| compound | space group | observed | theory | remark | top zone-centre optical mode [1/cm] |
|---|---|---|---|---|---|
| CmTeCl | P4/nmm, tetragonal | - | r2SCAN+rVV10 | without LO-TO splitting | 264 |
| La3Co2ScO9 (lanthanum cobalt scandium oxide) | P-3m1, trigonal | - | r2SCAN+U | has imaginary modes; without LO-TO splitting | 824 |
| CuInCr4Se8 (copper indium chromium selenide) | F-43m, cubic | - | DFT-r2SCAN | without LO-TO splitting | 292 |
| rhombohedral NdOF | R-3m, rhombohedral | highest zone-centre phonon = 431.6 cm⁻¹ (powder, 1.7 K, Raman) | DFT-r2SCAN | without LO-TO splitting | 463 |
| InPF6 | R-3m, rhombohedral | - | DFT-r2SCAN | without LO-TO splitting | 804 |
| CaCrF6 | R-3 | - | PBEsol+U | without LO-TO splitting | 626 |
| Rb10SrSn12 intermetallic | I-43m, cubic | - | DFT-r2SCAN | without LO-TO splitting | 151 |
| Sm2ReO5 | P4/n | - | DFT-r2SCAN | without LO-TO splitting | 779 |
| SrZn5 intermetallic | P6/mmm, hexagonal | - | DFT-r2SCAN | without LO-TO splitting | 213 |
| GaTaO4 | I41md | - | DFT-r2SCAN | without LO-TO splitting | 869 |
| Y2HfO5 (yttrium hafnium oxide) | C2/c, monoclinic | - | DFT-r2SCAN | without LO-TO splitting | 717 |
| RbLiMoO4 | Cc | - | DFT-r2SCAN | without LO-TO splitting | 934 |
| In2CrF5 (indium chromium fluoride) | P-1, triclinic | - | r2SCAN+U+rVV10 | without LO-TO splitting | 554 |
| chlorspodiosite (Ca2(PO4)Cl) | - | - | DFT-r2SCAN | without LO-TO splitting | 1096 |
| Ca2Ga2O5 (calcium gallium oxide) | Ima2, orthorhombic | - | DFT-r2SCAN | without LO-TO splitting | 754 |
| Ba6PN2F3 | C2/m, monoclinic | - | r2SCAN+rVV10 | has imaginary modes; without LO-TO splitting | 339 |
| IrAsTe | P213, cubic | - | DFT-r2SCAN | without LO-TO splitting | 250 |
| ZrNi4Zn intermetallic | F-43m, cubic | - | DFT-r2SCAN | without LO-TO splitting | 386 |
| AgC3N2H6S | P-1 | - | r2SCAN+rVV10 | without LO-TO splitting | 3492 |
| NiSnF4 (nickel tin fluoride) | P-1, triclinic | - | r2SCAN+U | without LO-TO splitting | 493 |
| Co3FeSe4 (cobalt iron selenide) | Cm, monoclinic | - | DFT-r2SCAN | has imaginary modes; without LO-TO splitting | 276 |
| Si | C2/m, monoclinic | Si (diamond cubic, Fd-3m): highest zone-centre phonon = 520 cm⁻¹ (single crystal, micro-Raman) | DFT-r2SCAN | without LO-TO splitting | 542 |
| Heusler Ni2TiGa | Fm-3m | - | DFT-r2SCAN | without LO-TO splitting | 259 |
| NdVO3 (neodymium vanadium oxide) | P-1, triclinic | - | r2SCAN+U | without LO-TO splitting | 682 |